Computed values

Formula, Space group, System, Theory, Remark, Result, expt.
AgGa3As2Se2, "P-4m2, tetragonal", (110)-plane biaxial strain: +1.2%, DFT (LDA), -, volume 23 Å³ per atom, -
PtS2O8, "C2/m, monoclinic", -, HSE06+D3, -, mean distance from S to its 4 nearest neighbours 1.481 Å, -
Zr4CuPdAs6, "I-42m, tetragonal", -, PET-OMat-S (machine-learned potential), -, transverse speed of sound in a polycrystal 2.094 km/s; elastic Debye temperature 263.7 K, -
rock-salt gallium nitride, -, [001] axis strained uniaxially by +1%, PBEsol on HSE06 bands + spin-orbit coupling, -, "electron mobility at 300 K (mean over directions) 829.6 cm²/(V s); electron mobility at 300 K (along the stress) 962.9 cm²/(V s); electron mobility at 300 K (across the stress, on average) 763.0 cm²/(V s); hole mobility at 300 K (mean over directions) 81.52 cm²/(V s); hole mobility at 300 K (along the stress) 51.41 cm²/(V s); hole mobility at 300 K (across the stress, on average) 96.57 cm²/(V s)", "unstrained GaN (hexagonal, P63mc): electron mobility = 0.12 m²/(V s) (300 K), hole mobility = 10 cm²/(V s) (300 K)"
Zn4SSe2Te, "I-42m, tetragonal", "uniaxial strain ∥ [001]: -3%, transverse dimensions constant", r2SCAN+rVV10+SOC, -, "energy relative to the unstrained cell 5.946 meV/atom; uniaxial stress, positive in tension -2.807 GPa", -
SrAlGaS4, "I222, orthorhombic", -, PET-OMat-S (machine-learned potential), -, transverse speed of sound in a polycrystal 2.608 km/s; elastic Debye temperature 298.4 K, -
Ba2H2O2ClBr, "P3m1, trigonal", at the lattice parameters of Sr2H2O2ClBr, SevenNet-0 (machine-learned potential), without LO-TO splitting, highest zone-center phonon 3705 cm⁻¹, -
CaInO2I, "C2/m, monoclinic", -, revM11, -, calculated smallest direct gap 7.952 eV, -
ScIn2S4Br, "C2/m, monoclinic", -, DFT (r2SCAN), without LO-TO splitting, highest zone-center phonon 318 cm⁻¹, -
KMg2GaO4, "I-42m, tetragonal", -, DFT-PBEsol, doubtful, hole mass (harmonic mean over directions) 1.719 m_e, -
Li2TlPO4, I-42m, -1% uniaxial strain along [100], DFT (r2SCAN), -, volume 12 Å³ per atom, -
AuCN (gold(I) cyanide), "P6mm, hexagonal", -, sX-LDA, without LO-TO splitting, highest zone-center phonon 2442 cm⁻¹, "highest zone-centre phonon = 2236 cm⁻¹ (powder, infrared spectroscopy)"
TiSi (titanium monosilicide), "P4/mmm, tetragonal", -, PET-MAD-S 1.6 (machine-learned potential), without LO-TO splitting, highest zone-center phonon 337 cm⁻¹, -
GaAl3BAs5, "R3m, rhombohedral", (0001)-plane biaxial strain: +1.5%, DD-r2SCANH+SOC, -, calculated smallest direct gap 0.752 eV, -
Ti3RePd2, P4/mmm, -, OFR2, -, volume 15 Å³ per atom, -
MnAu4, "I4/m, tetragonal", at the lattice parameters of TiAu4, HISS, -, density of states within about 0.2 eV of the Fermi level 0.226 states/eV per atom; spin polarisation near the Fermi level -3.29 %; largest spin moment on one atom 4.582 μB, "unstrained MnAu4 (I4/m): ordered moment = 4.15 μB (for Mn, ordered alloy)"